Computed values

Within r2SCAN, CoPt2NiSi4 (Pm) (-1% biaxial strain in the (010) plane) is found to have an elastic strain energy of 1.831 meV atom⁻¹ and a mean in-plane stress (negative in compression) of -2.332 GPa.
Within PBEsol, rock-salt mercury telluride (relaxed from the rocksalt structure) is found to have a DOS within ~0.4 eV of E_F of 0.524 states/eV per atom, a G_H of 19.60 GPa, a VRH-averaged elastic modulus E of 52.99 GPa, a c11 of 101.4 GPa, a c12 of 38.78 GPa and a c44 of 14.20 GPa. Measurements on HgTe (F-43m) find a shear modulus of 14.6 GPa (290 K, Hill average from single-crystal stiffnesses) and a Young's modulus of 39.4 GPa (290 K, Hill average from single-crystal stiffnesses).
Within LDA (VWN), Co (Fm-3m) is found to have a DOS within ~0.2 eV of E_F of 1.178 states/eV per atom, an average Fermi velocity of 3.658 10⁵ m/s, a spin polarization around the Fermi energy of -69.77 % and a maximum site-projected spin moment of 1.594 μ_B. As measured, Co (cubic close-packed (fcc), nanocrystalline, Fm-3m) has an ordered moment of 1.8 μB (film, 21.6 nm, for Co, 300 K, SQUID magnetometry).
W3MoO12 (Amm2) was studied in PBE (remark: doubtful), where its harmonic average of the effective mass of holes over crystal directions equals 1.657 m_e.
vacancy-ordered double perovskite rubidium hexabromostannate (Fm3̄m) (+1% isotropic strain within the (110) plane) was studied in GLLB-SC, where its conduction-band effective mass equals 0.49 m_e.
RuNiAl₂ (P4mm) was studied in PBE, where its volume per atom equals 12.9 Å3/atom.
Within r2SCAN, LiHgSi₁₂ (P6/mmm) (remark: without LO-TO splitting) is found to have a highest Γ-point phonon frequency of 584 1/cm.
Within HSE06@PBE, trirutile magnesium tantalate (under 16 GPa pressure) is found to have a computed band gap E_g of 5.00 eV. When MgTa2O6 (P42/mnm) at ambient pressure is measured, the band gap is 4.28 eV (absorption edge in optical transmission).
CsAgCl₂ (Cmcm) was studied in PBE, where its harmonic average of the effective mass of holes over crystal directions equals 1.500 m_e.
GaScN2 (P3m1) was studied in HSE06, where its computed band gap E_g equals 3.34 eV.
HfGe2Si3N8 (Pm) (+0.8% biaxial strain in the (100) plane) was studied in PBEsol, where its volume per atom equals 12.1 Å3/atom.
Within HSE06, TlAlPAs (P3m1) is found to have a computed band gap E_g of 0.84 eV.
NbAs₂ (niobium diarsenide) (I4/mmm) was studied in PBE, where its lowest optical-branch frequency at the BZ center (negative for an imaginary mode) equals 159.4 1/cm.
Within HSE06, W2MoSi6 (C222) (+1.2% biaxial strain in the (100) plane) is found to have a computed band gap E_g of 0.33 eV.
rock-salt lanthanum nitride was studied in r2SCAN, where its heat of formation equals -1.59 eV per atom. In experiments on it, the formation enthalpy is -71.5 kcal/mol (298 K).
Within LAK, AlSbP₂Br₂ (P2/m) (under 3 GPa pressure) is found to have a DOS within ~0.2 eV of E_F of 0.192 states/eV per atom.
CaNb₂O₆ (calcium metaniobate) (P4₂/mnm) was studied in r2SCAN, where its computed minimum direct band gap equals 2.401 eV.
Ta₅VN₆ (P6̄2m) was studied in rSCAN (remark: doubtful: it includes the strain energy of another functional's geometry), where its heat of formation equals -1.36 eV per atom.
Within r2SCAN, Ti₃Cu₂Al (Pmmn) ([010] axis strained uniaxially by +2.4%) is found to have a volume per atom of 15.0 Å3/atom.
BiIn₂GaO₆ (R3) was studied in HSE06@PBE, where its computed band gap E_g equals 3.04 eV.
Within rev-vdW-DF2, GeBi₂Sb₂Te₇ (P3̄m1) (+1.5% biaxial strain in (0001), no Poisson relaxation) is found to have an average nearest-neighbor distance of 3.080 angstrom, a shortest Sb–X distance (X in the first shell) of 3.051 angstrom and a longest Sb bond length in the first coordination shell of 3.225 angstrom.
Al3PAs2 (P3m1) was studied in mBJ, where its conduction-band effective mass equals 0.36 m_e.
K2MgSnO4 (F-43m) was studied in mBJ (remark: doubtful), where its harmonic average of the effective mass of holes over crystal directions equals 3.362 m_e.
Si2CO6 (C2) (+2.4% uniaxial strain along [010]) was studied in HSE06@PBE, where its computed band gap E_g equals 8.35 eV.
Ba₂LaRuO₆ (R3̄) was studied in PBE, where its maximum site-projected spin moment equals 1.548 μ_B. In the lab, Ba2LaRuO6 (P-1) shows an ordered moment of 1.96 μB (powder, for Ru, neutron diffraction).
Within PBE, Mn₂Ni₃Sb (P3̄m1) is found to have a cell parameter a of 4.212 angstrom and a unit-cell edge length c of 10.47 angstrom.
Cd3MgCu2O6 (P31m) was studied in PBEsol, where its net magnetization equals 0.17 μB/atom.
Ti2W3Cu (C2) (at 3 GPa) was studied in PBEsol, where its cell parameter a equals 5.118 angstrom, its lattice parameter b equals 8.021 angstrom, its unit-cell edge length c equals 4.967 angstrom, its density ρ equals 13.05 g/cm^3, its average nearest-neighbor distance equals 2.614 angstrom and its shortest W–X distance (X in the first shell) equals 2.608 angstrom.
Within WC, NbMo2 (P-3m1) is found to have a DOS within ~0.2 eV of E_F of 0.546 states/eV per atom.
Pb₉Si₂C₅ (Pm) was studied in PBEsol, where its density ρ equals 9.395 g/cm^3, its average nearest-neighbor distance equals 2.225 angstrom, its cell parameter a equals 9.159 angstrom, its lattice parameter b equals 3.050 angstrom, its unit-cell edge length c equals 12.66 angstrom and its angle β between the conventional lattice vectors a and c equals 98.23 °.
Within PBEsol, BaCuF₄ (Cmc2₁) is found to have a longest Cu bond length in the first coordination shell of 2.183 angstrom.
Within r2SCAN, HgZnSeTe (P3m1) is found to have a lowest optical-branch frequency at the BZ center (negative for an imaginary mode) of 26.69 1/cm.